Calculated properties

* Nb2SnBa3O9 (P-3m1), +2.25% shear strain between [11-20] and [1-100]: PET-MAD-S 1.6 (machine-learned potential) strain-induced change in total energy 1.454 meV/atom, τ 1.343 GPa
* AlGaN2 (P4/mmm), +1% uniaxial strain along [110]: PBEsol wavenumber of the lowest-lying optical phonon at the Brillouin zone centre (negative if imaginary) 208.7 1/cm, average ε∞ 6.528 [measured: Al0.5Ga0.5N (alloy, P63mc): electronic permittivity = 4.4 (film, in the basal plane, infrared ellipsometry)]
* GeSi4 (R3m), +2% biaxial strain in the (10-10) plane, other dimensions held: PBEsol orientationally averaged effective hole mass (harmonic average) 0.177 m0, strain-induced change in total energy 10.60 meV/atom, half-trace of the in-plane stress tensor (compression negative) 4.033 GPa
* Mg3Sn2O5 (Immm): PBE mass per unit volume 4.840 g/cc, mean nearest-neighbour distance 2.100 Å, cell length a 3.103 Å, b-axis lattice constant 4.218 Å, c 20.47 Å, Sn-site bond length averaged over the 6 nearest neighbours 2.581 Å